Computed values

C4H4FN3O (P21/c) (at 4 GPa) was studied in SCAN (remark: doubtful), where its directionally averaged hole effective mass (harmonic mean) equals 4.565 mₑ.
Within PBEsol, Fe₃CoPt₂ (P2/m) (biaxially strained by -3.6% in the (010) plane, cell otherwise fixed) is found to have a net magnetization of 1.7 μB/atom.
Within LDA, BePb₃S₄ (P4̄3m) (at the lattice parameters of BeCd₃S₄) is found to have a density of electronic states g(E) within roughly 0.2 eV on either side of the Fermi level of 0.428 states/eV per atom.
When unstrained Ba2WCuO6 (I4/m) is measured, the volume is 13.37 Å³/atom (diffraction). Ba₂WCuO₆ (I4/mmm) (+1% isotropic strain within the (001) plane) was studied in SevenNet-0 (machine-learned potential), where its cell volume per atom equals 14 A^3/atom.
Within PET-OMat-S (machine-learned potential), AgCu₂Ru₅ (Cm) is found to have a VRH shear modulus G of 76.86 GPa, an aggregate Young's modulus Y (VRH) of 204.3 GPa, a ν_H of 0.329, a speed of sound (longitudinal, polycrystalline) of 5.214 km/s, a shear sound speed (polycrystalline) of 2.633 km/s and a Debye characteristic temperature from elastic data of 365.9 K.
Rh4Ni3 (Cm) (at 5 GPa) was studied in PBEsol, where its density of electronic states g(E) within roughly 0.2 eV on either side of the Fermi level equals 1.602 states/eV per atom, its spin polarization near the Fermi level equals -8.98 % and its largest on-site spin moment equals 0.466 μB.
Within PBEsol, Cd₃In (Pm3̄m) (+2.4% isotropic strain within the (001) plane) is found to have a cell volume per atom of 23 A^3/atom.
Within HISS, Ag₆Ge₂O₇ (P2₁) (+2% uniaxial deformation along [001], cell otherwise fixed) is found to have a calculated bandgap energy of 1.9 eV.